Calculated properties

- rocksalt zirconium mononitride: DFT (PBE) ΔHf -1.7 eV per atom; vs experiment: formation enthalpy -87 kcal/mol (298 K)
- β-K3AlF6 (space group I4/m): revPBE+D3 ΔHf -3.2 eV per atom; vs experiment: K3AlF6 (I41/a): formation enthalpy -795 kcal/mol (298 K)
- monoclinic tungstic oxide (space group P2₁/c): B3LYP ΔHf -2.3 eV per atom; vs experiment: formation enthalpy -840 kJ/mol (yellow, 298 K)
- rocksalt vanadium mononitride (space group Fm3̄m): DFT (PBE) ΔHf -1.0 eV per atom; vs experiment: formation enthalpy -218 kJ/mol, or -1.13 eV/atom (face centred cubic)
- AuCd-type PtMo: BLYP ΔHf -0.3 eV per atom
- haydeeite (Cu₃MgO₆H₆Cl₂): r2SCANh ΔHf -1.2 eV per atom
- cubic Laves phase Ir₂Ho: SCAN ΔHf -1.0 eV per atom
- C15 Co₂Ta: r2SCAN0 ΔHf -0.1 eV per atom
- tetragonal Ti₂Na₂As₂O (space group I4/mmm): vdW-DF3-opt2 ΔHf -1.3 eV per atom
- orthorhombic Sr₄V₂O₂₁Se₆ (space group Fdd2): revTPSS ΔHf -1.8 eV per atom
- lillianite (Bi₂Pb₃S₆): RPBE (remark: it relaxed far from the starting structure) ΔHf -0.4 eV per atom
- thenardite (anhydrous sodium sulfate): r2SCAN+D3 ΔHf -2.0 eV per atom; vs experiment: formation enthalpy -1387.8 kJ/mol, or -2.0548 eV/atom (thenardite, 298 K)
- cubic zirconium oxide: rev-vdW-DF2 ΔHf -3.6 eV per atom; vs experiment: ZrO2 (P21/c): formation enthalpy -3.791 eV/atom (298 K, NIST-JANAF thermochemical tables)
- monoclinic BGSe (space group Pc): DFT (PBEsol) ΔHf -0.9 eV per atom
- trigonal rubidium iron molybdate (space group P3̄m1): vdW-DF2 ΔHf -2.2 eV per atom
- monoclinic phosphorus pentaselenide (space group P2₁/c): PBE0 ΔHf -0.1 eV per atom
- V2C (space group Pbcn): optB86b-vdW ΔHf -0.5 eV per atom; vs experiment: V2C (phase not stated): formation enthalpy -146 kJ/mol (298 K)
- wadeite-type potassium tetrasilicate: HSE06 hybrid DFT ΔHf -2.7 eV per atom; vs experiment: K2Si4O9 (triclinic, P-1): formation enthalpy -4315.8 kJ/mol (298 K)
- ThSi2-type uranium disilicide: r2SCAN meta-GGA ΔHf -0.4 eV per atom; vs experiment: formation enthalpy -129.7 kJ/mol (tetragonal, 298 K)
- monoclinic trititanic acid (space group C2/m): DFT-LDA ΔHf -2.8 eV per atom
- magnesite (magnesium carbonate): revTPSS ΔHf -2.0 eV per atom; vs experiment: formation enthalpy -1096 kJ/mol (trigonal)
- brownmillerite dicalcium ferrite: BEEF-vdW, with its ensemble's spread ΔHf -2.2 eV per atom; vs experiment: formation enthalpy -2133.8 kJ/mol, or -2.4573 eV/atom (298 K)
- rocksalt magnesium sulphide: revTPSS ΔHf -1.6 eV per atom; vs experiment: formation enthalpy -348 kJ/mol (niningerite, 298.15 K)
- DyNiSb (space group F-43m): AM05 ΔHf -0.9 eV per atom